Hg6S5Se in C2/m by DFT-HSE06 → V/N 21.3 Å^3/atom
K2NiF4-type Rb2ZnF4 in I4/mmm by DFT-PBEsol → V/N 16.6 Å^3/atom
Ac2Lu2Te3S3 in Cm by r²SCAN+D3(BJ)-ATM → electron band mass 0.44 m₀
GaPSe4 in P-42c by r²SCAN+D3(BJ) (remark: without LO-TO splitting) → highest phonon wavenumber at q = 0 (without LO–TO splitting) 446 1/cm
cadmoselite (CdSe) by BEEF-vdW → V/N 30.6 Å^3/atom; vs lab value: volume 28.05 Å³/atom (diffraction)
TaPd2 in Immm, -0.75% axial strain in the [001] direction by rVV10 → density of states N(E) averaged over approximately EF ± 0.2 eV 0.620 states/eV per atom, ⟨vF⟩ 4.967 10⁵ m/s, energy relative to the unstrained structure 0.610 meV per atom, uniaxial stress σ (positive in tension) -1.701 GPa
Sc2Ni3Rh3B4 in Cmmm by AM05 → calculated E_gap 0.00 eV
FePt2In in P4/mmm by DFT-HSE06 (remark: not the ground state) → V/N 16.0 Å^3/atom